hexagonal GaLuO₃ (space group P6₃/mmc), under +0.75% shear between [0001] and [112̄0]
functional: DFT-PBE
calculated smallest direct gap: 2.553 eV

h-tungsten(VI) oxide (space group P6/mmm)
functional: PBE0@PBE
calculated smallest direct gap: 3.515 eV
measured: WO3 (P21/c): smallest direct gap 3.5 eV (direct optical gap, photoelectrochemical)

trigonal CdSSeZn (space group P3m1), at the lattice parameters of HgZnSSe
functional: hybrid DFT (HSE06)
calculated smallest direct gap: 1.681 eV
measured: Cd0.5Zn0.5S0.5Se0.5 (wurtzite, P63mc): band gap 2.45 eV (film, 300 K, optical transmission)

tetragonal lithium hydroxide (LiOH) (space group P4/nmm), under uniaxial strain of -1.5% in the [100] direction
functional: DFT (LDA)
calculated smallest direct gap: 4.157 eV

wurtzite zinc sulphide (space group P6₃mc), under uniaxial strain of +2.25% in the [0001] direction, other dimensions fixed
functional: HSE06@PBE
calculated smallest direct gap: 3.267 eV
measured: unstrained ZnS (2H, P63mc): band gap 3.91 eV (2 K, gap at Gamma)

tetragonal CdS₂Zn (space group P4̄m2)
functional: DFT-PBE
calculated smallest direct gap: 1.367 eV

tetragonal Cl₂LiNa (space group P4/mmm), (001) biaxial strain, ε = -4.5%
functional: B3LYP
calculated smallest direct gap: 7.436 eV

1T-tin diselenide, (0001) biaxial strain, ε = -2%
functional: GW (G₀W₀@PBE)
calculated smallest direct gap: 1.597 eV
measured: unstrained SnSe2 (CdI2 type, P-3m1): smallest direct gap 1.62 eV (single crystal, 300 K, forbidden direct transitions, optical absorption edge)

Al3GaN4 (space group Pm-3m), at 16 GPa
functional: HSE06@PBE
calculated smallest direct gap: 3.781 eV
measured: Al0.75Ga0.25N (alloy, wurtzite, P63mc): band gap 5.25 eV (film, 300 K, deep-UV photoluminescence)

trigonal Al₂InP₃ (space group P3m1), under uniaxial strain of +1% in the [11̄00] direction
functional: AM05
calculated smallest direct gap: 1.788 eV

ZnSiN2 (space group P3m1), -1.2% biaxial strain in the (0001) plane
functional: DFT-PBE
calculated smallest direct gap: 0.693 eV

rhombohedral HfO₆Pb₂Zr (space group R3m), under uniaxial strain of +0.8% in the [0001] direction
functional: DFT (r2SCAN)
calculated smallest direct gap: 3.540 eV

TiSi2O6 (space group C222)
functional: hybrid DFT (HSE06)
calculated smallest direct gap: 6.048 eV

Mo₂SSe₃, 2D form, uniaxially strained by +1.5% along a shortest lattice vector
functional: HSE06@PBE
calculated smallest direct gap: 2.077 eV

tetragonal Ba₂O₆TiZr (space group I4/mmm), at the lattice parameters of Ba₂ZrPbO₆
functional: DFT (r2SCAN)
calculated smallest direct gap: 2.477 eV

orthorhombic Al₄AsP₃ (space group Amm2), under uniaxial strain of -1.2% in the [010] direction
functional: GW (G₀W₀@PBE)
calculated smallest direct gap: 2.158 eV

monoclinic Ga₃O₆Sc (space group Cm), under 4 GPa pressure
functional: DFT (LDA)
calculated smallest direct gap: 2.635 eV

rock-salt magnesium sulfide, under +5.4% shear between [001] and [110]
functional: B3LYP
calculated smallest direct gap: 4.905 eV

KLuS2 (space group R-3m)
functional: WC
calculated smallest direct gap: 2.988 eV

orthorhombic tin dioxide (SnO₂) (space group Pccn)
functional: HSE06@PBE
calculated smallest direct gap: 2.231 eV
measured: SnO2 (P42/mnm): band gap 3.47 eV (298 K)

rhombohedral AlInN₂ (space group R3̄m), under uniaxial strain of +1.5% in the [0001] direction
functional: HSE06@PBE
calculated smallest direct gap: 3.533 eV
measured: Al0.5In0.5N (alloy, wurtzite, P63mc): optical gap 2.56 eV (film, sputtered on sapphire, degenerate n-type 10^20-10^21 cm-3, Burstein-Moss shifted)

monoclinic Cd₂STe (space group Cm)
functional: rev-vdW-DF2
calculated smallest direct gap: 0.602 eV

InGaS2 (space group P-3m1), +1.5% biaxial strain in the (0001) plane
functional: PBE+D3(BJ)
calculated smallest direct gap: 0.724 eV

tetragonal BiLiOS (space group P4/nmm)
functional: hybrid DFT (HSE06)
calculated smallest direct gap: 2.424 eV

BaCaZr2O6 (space group P4/mmm), at 2.5 GPa
functional: HSE06@PBE
calculated smallest direct gap: 5.482 eV

PbFCl-type zirconium oxysulfide, (001) biaxial strain, ε = +1%
functional: hybrid DFT (HSE06)
calculated smallest direct gap: 1.707 eV

tetragonal Bi₂ClO₄Y (space group P4/mmm), under uniaxial strain of +2.25% in the [001] direction, other dimensions fixed
functional: revTPSS
calculated smallest direct gap: 1.741 eV

monoclinic GeMg₂N₄Si (space group Pc), (010) biaxial strain, ε = +0.75%
functional: PBE+D3
calculated smallest direct gap: 3.457 eV

InAlS3 (space group P63/mmc)
functional: DFT (r2SCAN)
calculated smallest direct gap: 1.840 eV

monoclinic O₅PSb (space group Cc)
functional: HSE06@PBE
calculated smallest direct gap: 3.223 eV

trigonal Mg₂O₃Zn (space group P3m1), (0001) biaxial strain, ε = -2.4%
functional: optB88-vdW
calculated smallest direct gap: 1.992 eV

trigonal Ge₂SbScTe₅ (space group P3m1), -2.4% equibiaxial strain in (0001), other strain components zero
functional: rVV10
calculated smallest direct gap: 0.406 eV